Computed values

HSE06 run on ScWB4 [Pbam] finished: enthalpy of formation = -0.62 eV/atom
r2SCAN run on C15 Laves phase BaPd2 (311) finished: surface energy σ = 0.91 J/m²
r2SCAN run on Dy12Pb4B3C [Im-3m], (110) surface finished: surface energy σ = 1.30 J/m²
HSE06 run on BeAsP [C2/c] finished: enthalpy of formation = -0.29 eV/atom
r2SCAN+rVV10 run on Ba5Sn6O15 [P-3m1] finished: crystallographic density D_x = 6.45 g/cm³, decomposition energy ΔE_d (compound minus competing phases) = 67 meV/atom, cohesive energy (E_coh) = 5.27 eV/atom
r2SCAN run on CsNb2O6 [Fd-3m] finished: shear modulus = 61 GPa, E-modulus = 154 GPa
r2SCAN run on ScZrPd6 (110) [Fm-3m] finished: surface energy σ = 1.95 J/m²
r2SCAN run on Ca3Zn4ON4 [R-3m] finished: crystallographic density D_x = 5.02 g/cm³, decomposition energy ΔE_d (compound minus competing phases) = 2 meV/atom, cohesive energy (E_coh) = 3.83 eV/atom
r2SCAN run on BaZnI4 [P21/c] finished: magnetic moment per atom = 0.00 μ_B/atom
r2SCAN run on Li2CdCl4 [P4122] finished: magnetic moment per atom = 0.00 μ_B/atom
r2SCAN+U run on Ni5SiO8 [C2/m] finished: bulk modulus = 195 GPa
r2SCAN run on lead lutetium tantalate [R3] finished: enthalpy of formation = -2.60 eV/atom
HSE06 run on GaP [P63mc] finished: calculated minimum direct energy gap = 2.40 eV, calculated E_gap with SO coupling = 2.22 eV; vs expt.: GaP (F-43m): smallest direct gap 2.78 eV (E0 end point of the alloy series); GaP (phase not stated): band gap 2.32 eV (77 K)
PBEsol, with HSE06's band energies run on Zn4SiO6 [I-4], carriers: electrons finished: relative contribution of acoustic phonons to the resistivity for conduction electrons, to the nearest 5 per cent = 5 %, DOS effective mass m*_d of electrons with HSE06 band energies = 0.31 mₑ
PBE0 run on Ba3SrHf4O12 [Im-3m] finished: E_g (PBE0) = 5.97 eV
LDA run on PbSb [P63/mmc] finished: V/N = 30.1 Å3/atom